[DFT-LDA] In4P2AsSb (space group P3m1): volume = 28 Å³ per atom
[r²SCAN] MgLa2GeO6 (space group R-3): volume = 12 Å³ per atom
[r²SCAN] MgGeAs2 (space group I-42d): volume = 25 Å³ per atom
[r2SCAN0] ScAsS (space group P4/nmm): volume = 18 Å³ per atom
[HSE] cadmium metaborate (CdB2O4) (space group Cccm): volume = 9 Å³ per atom
[BEEF-vdW] InGaAl2N4 (space group C2/m), at 2.5 GPa: volume = 10 Å³ per atom
[HSE] kesterite copper zinc germanium sulfide (space group I-4): volume = 19 Å³ per atom
[SOGGA] IrV2C (space group R3m), +1% [11-20] uniaxial strain: volume = 11 Å³ per atom
[AM05] ZnIr2Ga (space group Fm-3m): volume = 13 Å³ per atom
[HSE] SrPd2P4 (space group I4/mmm): volume = 19 Å³ per atom
[PET-MAD-S 1.6 (machine-learned potential)] CsPtH2 (space group Cmcm): volume = 23 Å³ per atom
[r²SCAN] HfNa2Cl4Br2 (space group I4/m): volume = 29 Å³ per atom
[HSE] ZnAuSr2 (space group R3m): volume = 36 Å³ per atom
[r²SCAN] Ti3Ag4 (space group I4/mmm): volume = 17 Å³ per atom
[rigid-ion Morse (force field)] magnesium aluminate spinel (space group Fd-3m), +1.2% [111] uniaxial strain: volume = 9 Å³ per atom [experiment: unstrained MgAl2O4 (Fd-3m): volume 9.45 Å³/atom (diffraction)]
[PET-OMat-S (machine-learned potential)] Al2GaP3 (space group I-4m2), P = 0.5 GPa: volume = 21 Å³ per atom
[GGA-PBEsol] Zn2Mg2BeTe5 (space group R3m), +2.4% [1-100] uniaxial strain: volume = 29 Å³ per atom
[HSE12s] CuAg2Mg (space group I4/mmm): volume = 17 Å³ per atom
[HSE] Ni2AuGa (space group P4/mmm): volume = 13 Å³ per atom
[r²SCAN] HgLiSeI (space group R3m): volume = 31 Å³ per atom
[HISS] Sn2Ir2Cd (space group P-3m1): volume = 19 Å³ per atom
[BLYP] HgO2 (space group Pa-3): volume = 15 Å³ per atom [experiment: HgO2 (Pbca): volume 14.62 Å³/atom (diffraction)]
[HSE] cesium sulfide (Cs2S) (space group Fm-3m): volume = 45 Å³ per atom [experiment: Cs2S (Pnma): volume 39.93 Å³/atom (diffraction)]
[r²SCAN] Al2BiLaO6 (space group Imm2), +3% [100] uniaxial strain: volume = 11 Å³ per atom
[GGA-PBEsol] Ga3InSb2 (space group P-3m1): volume = 23 Å³ per atom
[HSE06+D3(BJ)] Se2I (space group C2/m): volume = 29 Å³ per atom
[Stillinger-Weber (force field)] HgCdSe2 (space group Cm): volume = 28 Å³ per atom
[PET-OMat-S (machine-learned potential)] TaTi3Sb2P2 (space group P3m1): volume = 18 Å³ per atom
[Stillinger-Weber (force field)] CdZn4Se5 (space group R3m), -1.5% biaxial strain in the (0001) plane: volume = 23 Å³ per atom
[GGA-PBEsol] bismuth oxyselenide (Bi2O2Se) (space group I4/mmm), under biaxial strain of -1.5% in the (110) plane: volume = 18 Å³ per atom [experiment: unstrained Bi2O2Se (I4/mmm): volume 18.49 Å³/atom (diffraction)]
[DFT-LDA] Zr2SSeTe2 (space group P3m1): volume = 25 Å³ per atom
[rVV10] BiAl4Sb3 (space group I4mm): volume = 29 Å³ per atom